- tetragonal HfZr3Pd2 (space group P4mm, #99), pressurized to 8 GPa: LDA cell volume per atom 18 Å3/atom
- monoclinic HgSc2Se2Te2 (space group C2, #5): GGA-PBEsol elastic-constant Debye temperature T_D 123.3 K
- Co2Si (space group Fm-3m), +1% biaxial strain in the (001) plane: PET-OMat-S (machine-learned potential) strain energy per atom 2.256 meV per atom, direction-averaged in-plane stress σ_ip (positive for tension) 2.939 GPa
- hexagonal ZrPt6Si4 (space group P-6m2, #187): optB88-vdW E_f -0.7 eV/atom
- tetragonal Ba3In2O6 (space group I4/mmm, #139): GGA-PBEsol E_f -2.2 eV/atom
- cubic Mn6InGaC2 (space group Fm-3m, #225), uniaxially strained by +1% along [001]: HISS magnetic moment 2.4 Bohr magnetons per atom
- trigonal GaAl3N3As (space group P3m1, #156), biaxially strained by -0.8% in the (0001) plane: HSE06 calculated E_gap 0.0 eV
- tetragonal HfZrMoGa (space group P4mm, #99): GGA-PBEsol elastic-constant Debye temperature T_D 301.1 K
- tetragonal CoNi2Ga (space group P4/mmm, #123), uniaxially strained by -2% along [001]: GGA-PBEsol density of states within about 0.2 eV of the Fermi energy 1.105 states/eV per atom, mean Fermi speed 2.030 10⁵ m/s, spin polarization near the Fermi level -71.62 %, maximum spin magnetic moment on a single atom 1.267 Bohr magnetons, strain energy per atom 2.062 meV per atom, uniaxial tensile stress (negative in compression) -2.796 GPa
- GaB2N2Sb (space group P3m1): LDA density of states within about 0.4 eV of the Fermi energy 0.154 states/eV per atom
- hexagonal Ag2LaZn3 (space group P6/mmm, #191): r2SCAN-L density of states within about 0.2 eV of the Fermi energy 0.525 states/eV per atom
- cubic TaNi5 (space group F-43m, #216): PET-MAD-S 1.6 (machine-learned potential) min. optical phonon freq. at Γ (imag. as negative) 101.1 cm⁻¹
- orthorhombic MgPbGeO4 (space group Pmc21, #26), at the lattice parameters of CdPbGeO4: r2SCAN+rVV10 (remark: doubtful: the gap is so narrow that the bands may be crossed or inverted) calculated minimum direct band gap 0.087 eV
- LaHfPd2 (space group P4/mmm): HSE06 calculated E_gap 0.0 eV
- AgZnGaS3 (space group Cm): PET-OMAD-S (machine-learned potential) incompressibility 70 GPa
- tetragonal Ga2SSe2 (space group I41md, #109): r²SCAN unit-cell edge length a 7.006 Å, cell length c 11.27 Å, density 3.957 g/cm3, mean Ga–neighbor distance (4 nearest neighbors) 2.398 Å
- tetragonal ZrSc7Bi4 (space group I-42m, #121): r2SCAN+SOC E_f -0.6 eV/atom
- wurtzite GaP (space group P63mc), +0.8% uniaxial strain along [11-20]: GGA-PBEsol cell volume per atom 20 Å3/atom [experiment: unstrained GaP (F-43m): volume = 20.24 Å³/atom (diffraction)]
- monoclinic Ca4PCl5 (space group C2/m, #12), uniaxial strain ∥ [100]: +2%, transverse dimensions constant: r²SCAN (remark: without LO-TO splitting) highest optical phonon frequency at Γ 295 cm⁻¹
- orthorhombic NaIn2Cl3 (space group Immm, #71): r²SCAN cell volume per atom 29 Å3/atom
- cubic BaSrY4O8 (space group F-43m, #216): GAM incompressibility 101 GPa
- orthorhombic Ta2CSi (space group Pmc21, #26): PET-MAD-S 1.6 (machine-learned potential) E_f -0.2 eV/atom
- tetragonal Ca5Mg (space group P4/mmm, #123): PET-OMat-S (machine-learned potential) incompressibility 18 GPa
- cubic Cu7Ge (space group Fm-3m, #225): r²SCAN unit-cell edge length a 7.242 Å, density 9.048 g/cm3, average distance from each atom to its closest neighbor 2.561 Å, shortest Ge nearest-neighbour distance 2.561 Å, longest center-to-vertex distance in the Ge coordination polyhedron 2.561 Å